DFT results

We ran LAK on BeSnPAs (space group Cc, #9) and found that its energy of formation is -0.24 eV per atom.

We ran LDA on ordered Ca5Mg0.5Cd0.5 (space group I4/mmm, #139) and found that its density of states within about 0.4 eV of the Fermi level is 1.034 states/eV per atom, its highest zone-centre vibration of the computed cell is 222.7 cm⁻¹ and its energy of mixing from Ca5Mg and Ca5Cd in the P4/mmm structure is 1.508 meV/atom.

We ran HSE06 on In5Ga2P3Sb4 (space group R3m, #160) and found that its volume is 29.4 Å³ per atom.

We ran PET-OMat-S (machine-learned potential) on 3R-ScCuO2 and found that its mean lattice thermal conductivity at 300 K is 21.17 W/(m K), its lattice thermal conductivity across the c axis at 300 K is 15.27 W/(m K), its lattice thermal conductivity along the c axis at 300 K is 32.98 W/(m K) and its mean lattice thermal conductivity at 300 K with a single isotope of each element is 21.76 W/(m K).

When MgTiCuZn (space group F-43m) (+1% biaxial strain in the (110) plane) is calculated with HSE06, the density of states within about 0.2 eV of the Fermi level is 0.420 states/eV per atom, the mean Fermi velocity is 5.474 10⁵ m/s, the energy relative to the unstrained cell is 1.855 meV/atom and the mean in-plane stress, positive in tension is 1.939 GPa.

When ordered In0.25Ga0.75N (space group R3m, #160) (shear strain of +1.5% between the [1-100] and [11-20] directions) is calculated with evGW@r2SCAN, the theoretical smallest direct gap is 1.790 eV. Experiment gives In0.25Ga0.75N (alloy, wurtzite, P63mc) a band gap of 2.71 eV (film, spectroscopic ellipsometry).

When Ba3In2As3P (space group C2, #5) (under 1 GPa) is calculated with PBEsol (remark: without LO-TO splitting), the top optical phonon is 303 cm⁻¹.

We ran r2SCAN on H2CdO2 (space group Cm) (+3% biaxial strain in the (001) plane) and found that its theoretical band gap is 2.29 eV. In experiments on H2CdO2 (P-3m1), the band gap is 4.45 eV (nanostructure, 40 nm, optical absorption).

When MgCdSnS3 (space group P3m1, #156) is calculated with PET-OMat-S (machine-learned potential) (remark: without LO-TO splitting), the top optical phonon is 278 cm⁻¹.

When MgZrCu (space group P4/nmm, #129) is calculated with LDA, the density of states within about 0.2 eV of the Fermi level is 0.484 states/eV per atom.

We ran PBEsol on RhAsSe (space group P213) (+0.75% biaxial strain in the (111) plane) and found that its static permittivity is 26.5.

When Ni2Cu2Al (space group I4/mmm) (+1% biaxial strain in the (001) plane) is calculated with EAM (force field), the volume is 12.8 Å³ per atom.

When CaMnCr4Se8 (space group F-43m, #216) (+0.5% [111] uniaxial strain) is calculated with PBEsol (remark: without LO-TO splitting), the top optical phonon is 287 cm⁻¹.

When ordered Ga0.4Al0.6As0.8Sb0.2 (space group R3m, #160) is calculated with PBEsol, the energy of formation is -0.30 eV per atom.

We ran AK13 on spinel MgAl2Se4 and found that its mean electronic relative permittivity is 5.354, its long-wavelength refractive index (mean over directions) is 2.314 and its birefringence (extraordinary less ordinary index) is 0.000.

We ran PBEsol on ordered Ga0.2Al0.8P0.2Sb0.8 (space group R3m, #160) ((0001)-plane biaxial strain: +3%, cell clamped out of plane) and found that its lowest optical phonon at the zone centre (negative if imaginary) is 37.16 cm⁻¹.

We ran PBEsol on In2GaB6 (space group R-3m) (remark: without LO-TO splitting) and found that its top optical phonon is 771 cm⁻¹.

When ordered In0.25Al0.75As (space group Pm, #6) (with the lattice vectors of InAl3P4) is calculated with PBEsol (remark: doubtful), the mean electron mass is 0.30 electron masses.

We ran MS1 on In4Al3Sb3As4 (space group R3m, #160) (with the lattice vectors of In4Ga3Sb3As4) and found that its theoretical band gap is 0.00 eV.

When DyCuP2 (space group I-4m2) is calculated with PET-OMat-S (machine-learned potential) (remark: without LO-TO splitting), the top optical phonon is 410 cm⁻¹.

We ran r2SCAN on SbNO (space group P-4) and found that its density is 4.375 g/cm³, its mean distance to the nearest neighbour is 1.920 Å, its lattice constant a is 5.718 Å and its mean distance from the Sb site to its 4 nearest neighbours is 1.949 Å.

When ordered SrSb2.5As0.5 (space group Cm, #8) is calculated with r2SCAN, the mean distance from Sb to its 2 nearest neighbours is 2.775 Å and the mean distance from As to its 2 nearest neighbours is 2.645 Å.

We ran PBEsol on FeSi (space group Pm-3m) and found that its bulk modulus is 260 GPa. In experiments on it, the bulk modulus is 225 GPa (powder, experimental equation of state to 67 GPa).

When NaLi3Be2TeS3 (space group Cm) is calculated with HISS, the hole mass (harmonic mean over directions) is 0.743 m_e and the highest zone-centre vibration of the computed cell is 626.8 cm⁻¹.